Task: estimate the HSE06 hybrid DFT result for Li2MgSi [P-43m].
Answer: net magnetization 0.00 μ_B/atom

Q: What does r2SCAN+rVV10 give for In5Bi3 [I4/mcm, no. 140] (ISPIN = 1)?
A: The shear modulus G is 7.7 GPa and the Young modulus is 21.9 GPa.

As measured, AuCd (trigonal, P31m) has a density of 14.02 g/cm³ (298 K, X-ray density, X-ray diffraction).
Task: estimate the r2SCAN meta-GGA result for B2 AuCd [Pm-3m, no. 221].
Answer: crystal density 13.64 g/cc, energy relative to the most stable decomposition products 5 meV/atom, atomization energy per atom 2.46 eV atom⁻¹ and total DOS at the Fermi energy 0.24 per eV per atom

When BiVO4 (I41/amd) is measured, the volume is 14.63 Å³/atom (diffraction).
Q: What does r2SCAN+rVV10 give for zircon-type bismuth vanadate?
A: The mean atomic volume is 14.2 Å³/atom.